Calculated properties

compound  symmetry  system  experiment  method  remark  result
Zn2FeRu(P2O7)2  P-1, triclinic  -  -  r2SCAN+rVV10  the magnetic order is undecided  largest atomic moment 3.45 μB; magnetisation 0.19 T; lead of parallel spins over the best other order 0.0 meV per magnetic atom
TiVB3(151) surface  Cmcm, orthorhombic  -  -  DFT (r2SCAN)  -  surface energy 3.50 J/m2
Na3GaSiO5  Pna21, orthorhombic  gap: HSE06, wavelength: 589, thickness: 500  -  r2SCAN with independent particles and HSE06's gap, where absorption reaches 1 per μm  -  photon energy at which absorption reaches 1 per μm 5.05 eV
CaPt2Al  Cmcm  -  -  DFT (r2SCAN)  -  formation energy -0.99 eV/atom
La8AuTa7O32(001) surface  P1, triclinic  -  -  DFT (r2SCAN)  may be polar  surface energy 1.13 J/m2
Mn2Al  I4/mmm, tetragonal  -  -  DFT (r2SCAN)  -  volume 13.5 Å³/atom
V2W4O17  C2/m  -  -  DFT (r2SCAN)  -  magnetic moment 0.00 μB/atom
Pt8Zn(0001) surface  P-3m1, trigonal  -  -  DFT (r2SCAN)  -  surface energy 1.48 J/m2
Hf3Pt3Sb4  I-43d, cubic  -  -  HSEsol  -  formation energy -0.94 eV/atom
BaY2Te4  I-42d  -  -  r2SCAN+rVV10  -  magnetic moment 0.00 μB/atom
AgIn2GaTe3Se2  P1, triclinic  -  -  r2SCAN+rVV10  -  magnetic moment 0.00 μB/atom
NaBi3Se5  C2/m  -  -  r2SCAN+rVV10  -  density 6.85 g/cm³; energy above competing phases 15 meV/atom; cohesive energy 3.09 eV/atom
Ag6HgAl6O13  R-3  -  -  DFT (r2SCAN)  -  magnetic moment 0.00 μB/atom
3C-SiC  F-43m  -  formation enthalpy = -62.7 kJ/mol (3C, 298 K), cohesive energy = 6.34 eV per atom (β (cubic))  the RPA on formation and cohesion (on r2SCAN's orbitals)  -  formation energy by the RPA -0.35 eV per atom; cohesive energy by the RPA 6.14 eV per atom
Cs6ZnSb2Te  R-3m, rhombohedral  -  -  r2SCAN+rVV10  -  formation energy -0.78 eV/atom
Cd13In2Se16  I-42m, tetragonal  -  -  r2SCAN+rVV10  -  density 5.57 g/cm³; energy above competing phases 25 meV/atom; cohesive energy 2.82 eV/atom
PbCu7W8O32  C2, monoclinic  -  -  r2SCAN+U  -  bulk modulus 132 GPa
Al2Ge3O9  P321  -  -  DFT (r2SCAN)  -  shear modulus 54 GPa; Young's modulus 139 GPa
potassium gallium disulfide  I-42d, tetragonal  face: (0 0 1)  -  r2SCAN+rVV10, with faces that a learned potential relaxed and DFT didn't  -  formation energy of a 5 nm particle, from slabs that a learned potential relaxed and DFT didn't -1.093 eV per atom
Rh3Pt3Sn2Bi4  C2/m, monoclinic  -  -  r2SCAN+rVV10  -  volume 20.9 Å³/atom
Sc3SiC  Cmcm, orthorhombic  -  -  DFT (r2SCAN)  the magnetic order is undecided  magnetic moment 0.23 μB/atom
SrTa2O6  P-31m  (10-11) surface, against: SiC  -  band alignment (HSE06, as a correction to r2SCAN)  about 2.2 eV more on a face of like energy  barrier for electrons from cubic SiC by HSE06 2.10 eV
NpB6O12  C2/c, monoclinic  -  -  hybrid DFT (HSE06)  -  calculated least direct gap 3.68 eV; calculated band gap with spin-orbit coupling 3.28 eV
B1 zirconium(III) nitride  -  -  formation enthalpy = -372 kJ/mol (298 K)  DFT (r2SCAN)  -  formation energy -1.94 eV/atom
PdH2TeO6(001) surface  P1, triclinic  -  -  r2SCAN+rVV10  -  surface energy 0.40 J/m2
Na2Li7As3  P-3m1, trigonal  -  -  optB86b-vdW  -  formation energy -0.66 eV/atom
CuPTe2  C2/c, monoclinic  -  -  r2SCAN+rVV10  -  volume 26.4 Å³/atom
RhIrPt  Pmmn, orthorhombic  -  -  DFT (r2SCAN)  -  magnetic moment 0.00 μB/atom
NiS2O7  P21, monoclinic  -  -  r2SCAN+U  -  bulk modulus 42 GPa
yttrium oxyorthogermanate(111) surface  C2/c, monoclinic  -  -  DFT (r2SCAN)  -  surface energy 1.14 J/m2
CsLaY2F10  I4/mmm  -  -  r2SCAN+rVV10  -  magnetic moment 0.00 μB/atom
Au4NbSb4P7F48  P1, triclinic  -  -  HSE06+D3  -  calculated band gap 3.21 eV